Simulation summary

We ran optB86b-vdW on HfAu3 (space group Pmmn) and found that its volume per atom is 17.9 Å3/atom.

When CrC6O6 (space group Pnma) is calculated with vdW-DF-cx, the volume per atom is 16.1 Å3/atom. In the lab, it shows a volume of 14.88 Å³/atom (11 K, diffraction).

We ran vdW-DF2 on Heusler Ni2HfAl (space group Fm-3m) and found that its volume per atom is 14.9 Å3/atom.

We ran revTPSS on C14 HfMn2 (space group P63/mmc) and found that its volume per atom is 13.7 Å3/atom. As measured, it has a volume of 14.79 Å³/atom (diffraction).

We ran HSEsol on Pd (space group Fm-3m) and found that its volume per atom is 14.5 Å3/atom. As measured, it has a volume of 14.71 Å³/atom (diffraction).

We ran BLYP on osmium diantimonide (OsSb$_2$) (space group Pnnm, No. 58) and found that its volume per atom is 23.5 Å3/atom. In the lab, OsSb2 (Pnnm) shows a volume of 21.24 Å³/atom (298 K, diffraction).

We ran B3LYP on L21 Ni$_2$TaAl and found that its volume per atom is 13.4 Å3/atom.

When KSb$_5$S$_8$ (space group Pc, No. 7) is calculated with optB86b-vdW, the volume per atom is 25.6 Å3/atom.

We ran OFR2 on rhombohedral antimony tritelluride (space group R$\bar{3}$m, No. 166) and found that its volume per atom is 32.9 Å3/atom. Experimentally, it has a volume of 31.24 Å³/atom (diffraction).

When NdVO4 (space group I41/amd) is calculated with revPBE+D3, the volume per atom is 14.6 Å3/atom. Experimentally, it has a volume of 14.39 Å³/atom (diffraction).

When Ba$_3$P$_3$O$_{10}$Cl (space group Pca2$_1$, No. 29) is calculated with revPBE, the volume per atom is 18.1 Å3/atom. Experiment gives it a volume of 16.64 Å³/atom (293 K, diffraction).

When cubic sodium bromate (NaBrO3) (space group P213, no. 198) is calculated with r2SCAN+rVV10, the volume per atom is 14.4 Å3/atom. In the lab, it shows a volume of 15.09 Å³/atom (diffraction).

We ran OFR2 on wurtzite-stannite copper cadmium germanium sulfide (space group Pmn2$_1$, No. 31) and found that its volume per atom is 19.5 Å3/atom. Measurements on it find a volume of 19.85 Å³/atom (diffraction).

We ran HSE06 on rubidium tetrachloroaurate(III) (RbAuCl$_4$) (space group C2/c, No. 15) and found that its volume per atom is 32.1 Å3/atom. Measurements on it find a volume of 29.33 Å³/atom (diffraction).

When sylvanite (AgAuTe$_4$) is calculated with r2SCAN-L, the volume per atom is 29.9 Å3/atom. As measured, it has a volume of 27.76 Å³/atom (diffraction).

When 1T-TiSe2 (space group P-3m1) is calculated with PBE+D3, the volume per atom is 20.5 Å3/atom. As measured, TiSe2 (P-3m1) has a volume of 21.60 Å³/atom (diffraction).